{"compound": "trigonal In2AlN3 (indium aluminum nitride)", "space_group": "P-3m1", "system": "at 6 GPa", "method": "r2SCAN-L", "mean atomic volume [Å3/atom]": 10.9}
{"compound": "orthorhombic Sr-Co-Ir-In compound Sr2CoIrIn4", "space_group": "Amm2", "method": "PET-OMat-S (machine-learned potential)", "mean atomic volume [Å3/atom]": 24.4}
{"compound": "hexagonal Ru2B3 (ruthenium boride)", "space_group": "P63/mmc", "method": "SCAN+rVV10", "mean atomic volume [Å3/atom]": 9.3, "measured": "volume = 9.36 Å³/atom (diffraction)"}
{"compound": "tetragonal K2CdSiSe4", "space_group": "I-42m", "method": "PET-OMAD-S (machine-learned potential)", "mean atomic volume [Å3/atom]": 31.4}
{"compound": "cubic ordered Ga0.25Al0.75N", "space_group": "P-43m", "method": "DFT-r2SCAN", "mean atomic volume [Å3/atom]": 10.7}
{"compound": "cubic Ti-Nb-V-W compound TiNbVW", "space_group": "F-43m", "system": "-1.5% biaxial strain in the (001) plane", "method": "optB88-vdW", "mean atomic volume [Å3/atom]": 15.8}
{"compound": "ZnZrF6", "space_group": "R-3", "system": "+1.6% uniaxial strain along [0001]", "method": "DFT-PBEsol", "mean atomic volume [Å3/atom]": 16.3}
{"compound": "pyrite-type silicon dioxide", "space_group": "Pa-3", "system": "at 1.5 GPa", "method": "AM05", "mean atomic volume [Å3/atom]": 7.3, "measured": "SiO2 (P3221) at ambient pressure: volume = 12.57 Å³/atom (diffraction)"}
{"compound": "tetragonal Au-Pd-Cu-Sn compound AuPdCuSn", "space_group": "I-4m2", "method": "DFT-r2SCAN", "mean atomic volume [Å3/atom]": 16.3}
{"compound": "orthorhombic scandium oxide fluoride", "space_group": "Pnma", "method": "DFT (LDA)", "mean atomic volume [Å3/atom]": 10.5, "measured": "ScOF (P21/c): volume = 11.46 Å³/atom (diffraction)"}
{"compound": "tetragonal Ba-Li-Mg compound BaLiMg2", "space_group": "P4/mmm", "method": "DFT-r2SCAN", "mean atomic volume [Å3/atom]": 33.2}
{"compound": "rhombohedral silver indium ditelluride", "space_group": "R3m", "method": "DFT-r2SCAN", "mean atomic volume [Å3/atom]": 34.3, "measured": "AgInTe2 (I-42d): volume = 33.02 Å³/atom (diffraction)"}
{"compound": "orthorhombic PdPt3S4 (palladium platinum sulfide)", "space_group": "Fmmm", "method": "PET-OMAD-S (machine-learned potential)", "mean atomic volume [Å3/atom]": 18.3}
{"compound": "double perovskite Ba2YSbO6", "method": "DFT-r2SCAN", "mean atomic volume [Å3/atom]": 15.0}
{"compound": "rhombohedral BaAlBSnO6", "space_group": "R3", "method": "DFT-PBEsol", "mean atomic volume [Å3/atom]": 13.8}
{"compound": "monoclinic Cd2Ge2AsP3", "space_group": "C2", "method": "DFT-r2SCAN", "mean atomic volume [Å3/atom]": 23.1}
{"compound": "tetragonal Mo-Ru-Ni compound MoRu2Ni", "space_group": "P4/mmm", "method": "DFT-PBEsol", "mean atomic volume [Å3/atom]": 13.0}
{"compound": "La6InAgZn4", "space_group": "I4/mmm", "method": "PET-OMat-S (machine-learned potential)", "mean atomic volume [Å3/atom]": 27.6}
{"compound": "orthorhombic FeCuB2 (iron copper boride)", "space_group": "Imm2", "method": "MACE-MPA-0 (machine-learned potential)", "mean atomic volume [Å3/atom]": 9.4}
{"compound": "Y6NiPdAg4", "space_group": "C2/m", "method": "DFT-HSE06", "mean atomic volume [Å3/atom]": 22.9}
{"compound": "ZrNbGe2Sb2", "space_group": "P4mm", "method": "rev-vdW-DF2", "mean atomic volume [Å3/atom]": 20.1}
{"compound": "orthorhombic titanium", "space_group": "Fddd", "method": "OFR2", "mean atomic volume [Å3/atom]": 16.9, "measured": "Ti (P63/mmc): volume = 17.64 Å³/atom (diffraction)"}
{"compound": "Mg2AgGaS4", "space_group": "I-42m", "method": "DFT (LDA)", "mean atomic volume [Å3/atom]": 21.2}
{"compound": "trigonal Hf-Ti-Rh compound Hf2TiRh9", "space_group": "P-3m1", "method": "r2SCAN+SOC", "mean atomic volume [Å3/atom]": 14.7}